DFT results

Calculations on Nb2Cr4Si5 (Ibam) with r2SCAN meta-GGA yield a computed band gap of 0.00 eV.

Calculations on Y2MgZr3N6 (C2/m) with HSE06 hybrid DFT yield a computed band gap of 0.00 eV.

Experiment gives C2H5O2N (P31) an optical gap of 4.86 eV (UV-vis transmission). With HSE06 hybrid DFT, we obtain for γ-glycine (C2H5O2N) (P3_1) a computed band gap of 6.88 eV.

With HSE06 hybrid DFT, we obtain for Na3CeHo2S6 (C2/m) (remark: 4f levels left out) a computed band gap of 2.94 eV.